First-principles data

| Formula | Space group | System | Functional | Remark | Result | experiment |
|---|---|---|---|---|---|---|
| rocksalt lead selenide | Fm-3m, no. 225 | at a pressure of 2 GPa | PBEsol | doubtful: the gap is so narrow that the bands may be crossed or inverted | computed direct gap E_g,dir 0.050 eV | PbSe (rocksalt, Fm-3m) at ambient pressure: smallest direct gap = 0.29 eV (300 K, direct) |
| cubic Ca6ZrSe8 | Fm-3m, no. 225 | - | DD-r2SCANH | - | computed direct gap E_g,dir 3.164 eV | - |
| trigonal K2ThBr6 | P-31m, no. 162 | - | HSEsol | - | computed direct gap E_g,dir 5.569 eV | - |
| tetragonal AgCuZnSiSe4 | I-4, no. 82 | biaxial ε_∥ = +0.5%, (100) plane | HSE06 | - | computed direct gap E_g,dir 1.429 eV; strain energy 0.252 meV per atom; ⟨σ_∥⟩ (tension positive) 0.345 GPa | - |
| scheelite-type strontium molybdate | I41/a, no. 88 | biaxial ε_∥ = +0.75%, (001) plane | sX-LDA | - | computed direct gap E_g,dir 5.037 eV | - |
| trigonal SnGeSi | P3m1, no. 156 | - | TASK | - | computed direct gap E_g,dir 0.195 eV | - |
| tetragonal Sr2Ca2Bi2S | I4/mmm, no. 139 | - | MN12-SX | - | computed direct gap E_g,dir 1.746 eV | - |
| Pb4SSe2Te | P2/m | +0.8% biaxial strain in the (001) plane | HISS+SOC | doubtful: the gap is so narrow that the bands may be crossed or inverted | computed direct gap E_g,dir 0.126 eV | - |
| rhombohedral platinum diselenide | R-3m, no. 166 | at a pressure of 1 GPa | HSE06+D3(BJ) | doubtful: the gap is so narrow that the bands may be crossed or inverted | computed direct gap E_g,dir 1.161 eV | - |
| rhombohedral MgSc2HfO6 | R-3, no. 148 | - | HSE06 | - | computed direct gap E_g,dir 6.543 eV | - |
| rhombohedral Na3LuCl6 | R3, no. 146 | - | WC | - | computed direct gap E_g,dir 5.537 eV | - |
| rhombohedral LaAlO3 | R-3c | +1.6% uniaxial strain along [0001], other dimensions held | HISS | - | computed direct gap E_g,dir 6.137 eV | unstrained LaAlO3 (rhombohedral perovskite, R-3c): band gap = 5.5 eV (single crystal, 300 K, VUV optical absorption) |
| monoclinic tungsten trioxide | P21/c, no. 14 | uniaxial ε_[010] = +3%, ε_⊥ = 0 | LDA | - | computed direct gap E_g,dir 1.190 eV | unstrained WO3 (P21/c): smallest direct gap = 3.5 eV (direct optical gap, photoelectrochemical) |
| InGa7Se6S2 | P3m1 | at 1.5 GPa | r2SCAN+D3(BJ) | - | computed direct gap E_g,dir 1.366 eV | - |
| zincblende SiGe | - | biaxial ε_∥ = +2.4%, (110) plane | MS2 | - | computed direct gap E_g,dir 1.819 eV | - |
| Ge4SSeTe2 | R3m | -1.5% biaxial strain in the (0001) plane, other dimensions held | HSE06 | - | computed direct gap E_g,dir 0.955 eV | - |